crystal & symmetry & case & functional & calculated bandgap [eV] & experimental value \\
\hline
Li4MnH6 & Im-3m & - & HSE06 hybrid DFT & 2.7 & - \\
Os2TiGe & Fm-3m & - & HSE06 hybrid DFT & 0.6 & - \\
Na3VS4 & P-421c & - & HSE06 hybrid DFT & 2.0 & - \\
double perovskite Ca2MnReO6 & P21/c & - & r2SCAN meta-GGA & 0.2 & - \\
AgCuS & Cmcm & - & HSE06 hybrid DFT & 1.0 & AgCuS (room-temperature orthorhombic (beta), Cmc21): band gap = 0.9 eV (optical diffuse reflectance) \\
WF3 & P63/mcm & no spin & r2SCAN+rVV10 & 0.0 & - \\
NaTlFe2O6 & Pmn21 & - & r2SCAN+U & 0.0 & - \\
elpasolite Cs2KCuF6 & - & - & DFT (PBE) & 1.4 & - \\
LiCuAl2Se4 & I-4 & - & HSE06 hybrid DFT & 3.0 & - \\
Tl3PS4 & I-43m & - & HSE06 hybrid DFT & 2.5 & Tl3PS4 (Pnma): band gap = 2.2 eV (from P K emission and absorption edges, error 0.3 eV, X-ray emission and absorption) \\
LaCdZn3 & Cmcm & - & r2SCAN meta-GGA & 0.0 & - \\
Tl2InAlTe4 & I-42m & - & HSE06 hybrid DFT & 1.1 & - \\
YBeScO4 & Pnma & - & r2SCAN meta-GGA & 4.6 & - \\
Li2AgVO4 & I-42m & - & r2SCAN+rVV10 & 2.2 & - \\
half-Heusler HfCoAs & - & - & HSE06 hybrid DFT & 1.8 & - \\
ordered ZrSe0.5S1.5 & P-3m1 & - & HSE06 hybrid DFT & 1.3 & - \\
Rb2PbBr2Cl4 & I4/mmm & - & DD-r2SCANH with spin-orbit coupling & 2.7 & - \\
WRe3C & P-6m2 & - & r2SCAN meta-GGA & 0.0 & - \\
NiTeCl & P42/mmc & - & r2SCAN meta-GGA & 0.0 & - \\
K2P4O11 & C2 & - & HSE06 hybrid DFT & 7.1 & - \\
BaAl2Se4 & Cccm & - & HSE06 hybrid DFT & 4.0 & - \\
K4Au2O & P-62m & - & HSE06 hybrid DFT & 1.3 & - \\
GdOF & R-3m & - & r2SCAN meta-GGA & 4.9 & - \\
CaF2·6H2O & R-3 & - & an optimally tuned hybrid & 10.6 & - \\